PtHf2Se3Te3 (Cm), +1.6% uniaxial strain along [100] / LDA / calculated direct band gap 0.339 eV
SnTiO4 (I-4m2) / evGW@r2SCAN / calculated direct band gap 5.639 eV
Al2Ga4InP7 (R3m) / optPBE-vdW / calculated direct band gap 1.338 eV
AlGaSe3 (Cmc2_1), +2.4% biaxial strain in the (010) plane / LMBJ / calculated direct band gap 2.276 eV
Be2Zn2STe3 (Pmm2), at 1 GPa / mBJ / calculated direct band gap 2.345 eV
AgBr3 (R-3m) / MS2 / calculated direct band gap 0.565 eV
C14H4Br10 (P-1), at 1 GPa / rVV10 / calculated direct band gap 2.241 eV
C4H6N2Te3 (P2_1/c) / HSE06+D3 / calculated direct band gap 2.375 eV / directionally averaged hole effective mass (harmonic mean) 1.591 m0
TlScS2 (R-3m) / PBEsol+SOC / calculated direct band gap 1.420 eV
MgZnO2 (C2/m), at 8 GPa / HSE06 / calculated direct band gap 4.338 eV; vs lab value: MgZnO2 (alloy, P63mc): band gap 4.5 eV (film)
RhAuS2 (P2/c) / r2SCAN / calculated direct band gap 0.417 eV
GaBN2 (P3m1), +2% biaxial strain in the (0001) plane / PBEsol / calculated direct band gap 3.367 eV
C2N2O6S2 (C2/c), at 6 GPa / rVV10 / calculated direct band gap 3.579 eV
Mg2Ti2Ir2InAl (P-4m2) / HSEsol / calculated direct band gap 1.529 eV / median of the energy distribution of optical transitions 3.220 eV
Mg4RbSb3 (P4/mmm), +0.5% uniaxial strain along [001] / HSE06 / calculated direct band gap 1.659 eV / directionally averaged hole effective mass (harmonic mean) 0.540 m0 / strain energy 0.074 meV/atom / axial stress under uniaxial loading (tensile positive) 0.151 GPa
N-Nb2O5 (C2/m) / M08-SO / calculated direct band gap 6.726 eV; vs lab value: Nb2O5 (orthorhombic, Pbam): band gap 3.5 eV
RbK3Ga4H4 (Pm) / M05-2X / calculated direct band gap 1.619 eV
Ge3SeTe2 (P-3m1) / AM05 / calculated direct band gap 0.267 eV
SnSe (P21/m), -3% uniaxial strain along [100] / HISS+SOC / calculated direct band gap 0.910 eV / directionally averaged hole effective mass (harmonic mean) 0.120 m0; vs lab value: unstrained SnSe (orthorhombic (GeS-type, Pnma)): smallest direct gap 1.07 eV (single crystal, 20 K, photoreflectance); unstrained SnSe (orthorhombic, Pnma): hole mass 0.15 m_e (density-of-states)
ZnInCsSe2 (Cmme) / HSEsol+SOC / calculated direct band gap 0.537 eV
PbCd2S3 (C2/c), on the lattice of PbCd2Se3 / r2SCAN-L / calculated direct band gap 1.541 eV
ZrO2 (Pbcn) / DD-RSH-CAM / calculated direct band gap 7.012 eV; vs lab value: ZrO2 (monoclinic, P21/c): smallest direct gap 5.3 eV (electron energy loss spectroscopy)
TlCdN3O6 (R3) / mTASK / calculated direct band gap 3.504 eV
HfZrS3Se (Cm) / rev-vdW-DF2 / calculated direct band gap 0.511 eV
SrGe2I6 (C2/m), +1% biaxial strain in the (001) plane / GW (G0W0@r2SCAN) / calculated direct band gap 3.517 eV
C18H4F4N4Se4 (P-1) / HSE06+D3 / calculated direct band gap 2.224 eV
cubic Y2O3 (Ia-3) / HSE06 / calculated direct band gap 5.687 eV; vs lab value: band gap 5.6 eV (approximate value)
C10H10I2N2Pd (C2/m) / revM06 / calculated direct band gap 4.743 eV
InCuSrS3 (Cmcm), -0.5% uniaxial strain along [001] / HSE06 / calculated direct band gap 1.606 eV
Sc2SrO4 (Ama2) / HSE06 / calculated direct band gap 5.078 eV / directionally averaged hole effective mass (harmonic mean) 3.858 m0
W2S2SeTe (P3m1), -2% biaxial strain in the (0001) plane / GLLB-SC / calculated direct band gap 1.835 eV
tetragonal PbO, +6.75% shear strain between [100] and [001] / HISS / calculated direct band gap 3.700 eV; vs lab value: unstrained PbO (P4/nmm): smallest direct gap 2.84 eV (300 K, optical absorption)